Compound & Space group & Case & lab value & Method & Remark & Result \\
\hline
magnesium zinc oxide (MgZnO2) & R-3m & neutral Zn-on-Mg antisite defect (Zn_Mg), biaxially strained by +2.4% in the (0001) plane ({111} in cubic notation), cell of 28 atoms & Mg0.5Zn0.5O (alloy): band gap 4.5 eV (film, metastable solid solution) & DFT (r2SCAN) & - & calculated largest energy gap near the Fermi level 2.724 eV; calculated HOMO-LUMO gap 2.724 eV \\
V2H & I41/amd & neutral H vacancy, 24-atom cell & - & DFT (PBEsol) & - & DOS within ~0.4 eV of EF 0.764 states/eV per atom \\
manganese selenide (MnSe2) & - & (001) surface slab, thickness t ≈ 9 Å & - & DFT (r2SCAN) & not the ground state & DOS within ~0.2 eV of EF 0.485 states/eV per atom; spin polarization P close to the Fermi level -3.19 %; largest local spin magnetic moment μ_spin 3.531 Bohr magnetons \\
yttrium lutetium nickel antimonide (YLu3Ni4Sb4) & P-43m & - & - & PET-OMat-S (machine-learned potential) & - & B0 91 GPa \\
WMoSTe3 & P3m1 & neutral W self-interstitial (W_i), 24-atom host supercell, chemical potentials taken from the elemental phases & - & SevenNet-l3i5 (machine-learned potential) & doubtful: it includes the strain energy of another functional's geometry & E_form 3.11 eV \\
YBiSe2 & P4/mmm & - & - & MACE-MPA-0 (machine-learned potential) & - & cell volume per atom 26.9 Å^3/atom \\
MnPS3 & C2/m & sheet, 1 layer & - & hybrid DFT (HSE06) & not the ground state & net magnetic moment μ 1.00 μB per atom \\
cubic SrTiO3 & Pm-3m & neutral vacancy on the Ti sublattice (V_Ti), 35-site supercell & - & vdW-DF-cx & - & net spin magnetic moment per cell 3.998 Bohr magnetons; largest local spin magnetic moment μ_spin 0.398 Bohr magnetons \\
magnesium cadmium oxide (Mg4CdO5) & Immm & - & - & DFT (PBEsol) & - & cell volume per atom 10.2 Å^3/atom \\
In2PSb & P3m1 & (11-20) surface, 17.8 Å film & - & DFT (PBEsol) & doubtful: it includes the strain energy of another functional's geometry & surface energy γ 0.36 J/m2 \\
Ga6AsN5 & P31m & - & - & DFT (PBEsol) & - & calculated electronic band gap 0.99 eV \\
GaAs & I-4m2 & under -3% of biaxial strain in the (001) plane & unstrained GaAs (phase not stated): band gap 1.4 eV (cesiated surface) & PBE+D3 & - & calculated largest energy gap near the Fermi level 0.468 eV; calculated HOMO-LUMO gap 0.468 eV \\
hafnium titanium nitride (HfTi3N2) & Amm2 & (010) face, 3.5 Å thick & - & DFT (PBE) & - & DOS within ~0.2 eV of EF 0.796 states/eV per atom \\
Ta2CAl & R-3m & - & Ta2CAl (211 MAX phase, P63/mmc): band gap 0 eV (a metal, no gap) & DFT (PBEsol) & - & calculated electronic band gap 0.00 eV \\
barium strontium fluoride (BaSrF4) & P4/nmm & (100) face, 8.4 Å thick & - & DFT (PBEsol) & - & electron affinity 0.89 eV \\
Si2CGe & R3m & (11-20) surface, 5.1 Å film & - & DFT (PBEsol) & - & DOS within ~0.2 eV of EF 0.328 states/eV per atom \\
SnGeSi14 & Cm & - & - & DFT (r2SCAN) & - & density ρ 2.884 g/cm³; mean nearest-neighbour distance 2.364 angstrom; cell length a 25.61 angstrom; b lattice parameter 3.902 angstrom; c-axis length 6.764 angstrom; interaxial angle β in the conventional cell 95.08 ° \\
GeSc2SeTe3 & Imm2 & (100) surface, 8.6 Å film & - & DFT (PBEsol) & - & electron affinity 4.24 eV \\
strontium europium titanium oxide (SrEuTi2O6) & Fm-3m & - & - & SevenNet-l3i5 (machine-learned potential) & - & B0 172 GPa \\
Ni-Sn compound Ni3Sn4 & C2/m & (001) face, 9.9 Å thick & - & DFT-LDA & - & mean nearest-neighbour distance 2.511 angstrom; slab thickness between the outermost nuclei 8.032 angstrom; minimum distance between any two atoms 2.441 angstrom \\
scandium aluminum nitride (ScAlN2) & R-3m & (11-20) face, 9.1 Å thick & - & BLYP & - & ionisation energy 3.34 eV \\
zinc selenide (ZnSe) & - & (110) face, 12.2 Å thick & bulk ZnSe (F-43m): band gap 2.8 eV (0 K) & hybrid DFT (HSE06) & - & calculated electronic band gap 2.69 eV \\
Ga3PSb2 & Imm2 & (100) face, 8.3 Å thick & - & DFT-LDA & doubtful: it includes the strain energy of another functional's geometry & surface energy γ 0.68 J/m2 \\
K4HgAsP & R3m & - & - & WC & doubtful: it includes the strain energy of another functional's geometry & mixing energy relative to K4HgAs2 and K4HgP2 in the R-3m structure 0.776 meV atom⁻¹ \\
Ti2Cl3I2Br & Pm & - & - & PBE+D2 & doubtful: it includes the strain energy of another functional's geometry & formation energy from the elements -1.46 eV per atom \\
GeSi3 & R-3 & - & - & DFT (PBEsol) & - & DOS within ~0.4 eV of EF 0.134 states/eV per atom \\
cuprite Cu2O & - & (111) face, 5.0 Å thick & ionisation energy 5.78 eV ((111) face, 90 K, 6 eV laser photoemission) & DFT (PBEsol) & - & ionisation energy 5.45 eV \\
PdAuSn8 & C222 & (010) surface, 11.6 Å film & - & DFT (PBE) & doubtful: it includes the strain energy of another functional's geometry & surface energy γ 0.44 J/m2 \\
magnesium zinc oxide (MgZn3O4) & R3m & (11-20) face, 4.8 Å thick & - & rigid-ion Morse (force field) & - & surface energy γ 1.29 J/m2 \\
In2AlN3 & P3m1 & neutral In vacancy (site 3 of 4), 36-atom cell & - & PBEsol+D3 & doubtful: the moment doesn't fit the electron count, so bands are partly filled on this k-mesh & calculated HOMO-LUMO gap 0.000 eV \\
InGaAlSb3 & P3m1 & neutral In vacancy, 24-atom cell & - & DFT (PBEsol) & - & mean radial shift ⟨Δr⟩ of the defect's first neighbours (negative if inward) -0.464 angstrom; largest host-atom relaxation distance 0.502 angstrom \\
Au2AlSn & P-6m2 & (11-20) surface, 6.1 Å film & - & DFT (PBEsol) & - & calculated electronic band gap 0.00 eV \\